Within AMSET without the carriers' screening of phonons (r²SCAN's bands fitted to HSE06's, with spin-orbit coupling), Cd3BeS4 (space group #121) is found to have a mobility of holes at 900 K by AMSET of 4 cm²/(V s), a peak power factor with holes at 900 K by AMSET of 14.1 μW/(cm K²), a Seebeck coefficient with 10¹⁹ holes per cm³ at 900 K by AMSET of 547 μV/K, a peak figure of merit with holes at 900 K for an assumed lattice of 0.79, a mobility of holes at 900 K by AMSET along the second-best axis of 4 cm²/(V s) and a rate at which polar phonons scatter holes in the pure crystal at 900 K of 377.7 per ps.

CaCu5-type YCu5 was studied in DFT (r2SCAN), where its volume equals 14.5 Å³ per atom. Measurements on it find a volume of 14.81 Å³/atom (diffraction).

zincite (zinc oxide) was studied in PBEsol, for one domain at 0 K, where its size of the longitudinal piezoelectric coefficient d along c equals 12.0 pC/N.

Within DFT (r2SCAN), the (100) facet of Li4SrPt (space group #51) is found to have a surface energy of 0.50 J/m².

Er2GaTe (space group #12) (temperature: 300) was studied in Boltzmann equation in r²SCAN (remark: without scattering by electrons; metallic, and in good metals electrons carry most of the heat; the lattice part leaves out scattering by electrons, so may be too high), where its mean lattice thermal conductivity in r2SCAN at 300 K equals 1.4 W/(m K), its lattice thermal conductivity in its worst direction at 300 K by the Boltzmann equation in r2SCAN equals 1.04 W/(m K) and its ratio of the best direction's lattice thermal conductivity to the worst's at 300 K by the Boltzmann equation in r2SCAN equals 1.68.

Ga2Al4O9 (space group C2/m) was studied in r²SCAN with independent particles and HSE06's gap, where absorption reaches 1 per μm (remark: by direct transitions alone, 0.17 eV above the indirect gap), where its photon energy at which absorption reaches 1 per μm equals 5.72 eV.

Within HSE06+D3, YAgS2 (space group R3m) is found to have a calculated least direct gap of 3.42 eV, a density of 4.77 g/cm³ and an energy above competing phases of 58 meV/atom.

Within Boltzmann equation in the hybrid HSE06, copper metavanadate (space group #2) (temperature: 300) (remark: without scattering by spins) is found to have a mean lattice thermal conductivity at 300 K by the Boltzmann equation in HSE06 of 4.12 W/(m K), a lattice thermal conductivity in its worst direction at 300 K by the Boltzmann equation in HSE06 of 2.33 W/(m K) and a ratio of the best direction's lattice thermal conductivity to the worst's at 300 K by the Boltzmann equation in HSE06 of 2.48.